Calculated properties

With PBEsol, we obtain for a zinc-for-indium substitution (Zn$_{In}$) in tetragonal BInSb$_2$ (space group P$\bar{4}$m2) (Zn doping level: 12.5%) a density of states within about 0.4 eV of the Fermi energy of 0.190 states/eV per atom.
Calculations on a sheet of HfPt3S3Te3Se2 with PBE (remark: doubtful) yield an E$_{vac}$ − E$_F$ of 4.62 eV.
Calculations on a sheet of VCrO2Cl2 (space group Pmm2) (2 layers) with rev-vdW-DF2 yield a cleaving energy of 0.22 J m⁻².
With PW91, we obtain for a (001)-oriented slab of AuCuSn (~13 Å slab cut parallel to {001} of the tetragonal parent structure, with Pb occupying the outermost Sn sites) (remark: doubtful) an E$_{vac}$ − E$_F$ of 4.11 eV.
Calculations on cubic MgO$_4$Zn$_3$ (space group Pm$\bar{3}$m) with PBE0 yield a calculated bandgap of 3.72 eV. Experimentally, MgO4Zn3 (alloy, P63mc) has a band gap of 3.83 eV (film, optical absorption).
Calculations on a nanosheet of rhombohedral SeTeW (space group R3m) (2-layer) with PBE0@PBE yield a calculated minimum vertical band gap of 2.085 eV.
With PET-MAD-S 1.6 (machine-learned potential), we obtain for cubic Se$_3$Sn$_4$Te (space group Pm$\bar{3}$m) (remark: doubtful: the cell and its end members may not have kept one structure) an enthalpy of mixing ΔH$_{mix}$ from the Fm$\bar{3}$m end members SnTe and SnSe of 26.77 meV per atom.
With rev-vdW-DF2, we obtain for a sheet of NbWReS6 (space group Cm) (2 layers) (remark: doubtful) a VBM depth below vacuum of 5.42 eV.
With PBEsol, we obtain for orthorhombic As$_2$CrMn(010) (space group Pmc2$_1$) (6.1 Å thick) a mean nearest-neighbour distance of 2.337 angstrom, an extent of the slab's atomic coordinates along the surface normal of 5.096 angstrom and a shortest interatomic contact of 2.302 angstrom.
Calculations on cubic TiV$_2$W(110) (space group Fm$\bar{3}$m) (4.3 Å thick) with PBE (remark: doubtful: it includes the strain energy of another functional's geometry) yield a surface energy γ of 2.35 J m⁻².
Calculations on a nanosheet of Hf$_3$Se$_8$Zr with r2SCAN yield a formation enthalpy of -1.55 eV atom⁻¹.
Calculations on a tin-for-yttrium substitution (Sn$_{Y}$) in cubic yttrium fluoride (space group Pm$\bar{3}$m) (1 of 8 replaced) with PBE yield an energy of substitution of 7.83 eV.
Calculations on trigonal Ni$_2$PtSi$_6$(11$\bar{2}$0) (space group P$\bar{3}$m1) (3.9 Å thick) with SevenNet-l3i5 (machine-learned potential) yield a surface energy γ of 1.16 J m⁻².
With MACE-MPA-0 (machine-learned potential), we obtain for triclinic Al$_5$AsP$_3$Sb (space group P1) a volume per atom of 22.7 A^3/atom.
With r2SCAN, we obtain for a nitrogen-for-carbon substitution (N$_{C}$) in cubic tantalum carbide (1 of 16 replaced) (remark: doubtful) an energy of substitution of -0.88 eV.
With GW (G0W0 from PBE), we obtain for monoclinic Sb$_2$Se$_2$Te (space group Cm) (remark: doubtful: the step to a band edge, which was taken from another method's bands, may not hold here) a calculated bandgap of 0.28 eV.
Calculations on orthorhombic Li$_2$Mg (space group Cmcm) with PBE+D3(BJ) yield a density of states within about 0.2 eV of the Fermi energy of 0.458 states/eV per atom.
With PBE+D3(BJ), we obtain for a nanosheet of monoclinic HfS$_2$SnTe$_2$ (space group Pm) (2-layer) (remark: doubtful) an E$_{vac}$ − E$_F$ of 5.37 eV.
Calculations on a (11-20) film of YB2 (about 10 Å thick, with Hf for the outermost Y) with PBEsol yield a density of states within about 0.2 eV of the Fermi energy of 0.553 states/eV per atom.
With PBE, we obtain for the (100) surface of Mg5Se2Te3 (space group C2/m) (18.3 Å film) a surface energy γ of 0.31 J m⁻².
Calculations on the (110) surface of zinc-blende BP (space group F-43m) (16.0 Å film) with HSE06 yield a calculated minimum vertical band gap of 2.320 eV. When BP (F-43m) is measured, the smallest direct gap is 4.25 eV (film, photo- and electroreflectance).
With PBEsol0, we obtain for a (001)-oriented surface of stranskiite (As$_2$CuO$_8$Zn$_2$) (6.3 Å thick) a calculated bandgap of 4.58 eV.
Calculations on orthorhombic Hf$_3$Zr (space group Pmm2) with PET-OMAD-S (machine-learned potential) yield a formation enthalpy of 0.00 eV atom⁻¹.
With LDA, we obtain for a mercury-on-aluminum substitution (HgAl) in In2GaAlO6 (space group P-6m2, #187) (1/4 substitution) (remark: doubtful: it includes the strain energy of another functional's geometry) an energy of substitution of 8.38 eV.